DFT-LDA predicts that delafossite AgAlO2 (R-3m, #166) has an atomic volume of 10.6 Å3/atom. When AgAlO2 (P63/mmc) is measured, the volume is 11.09 Å³/atom (diffraction).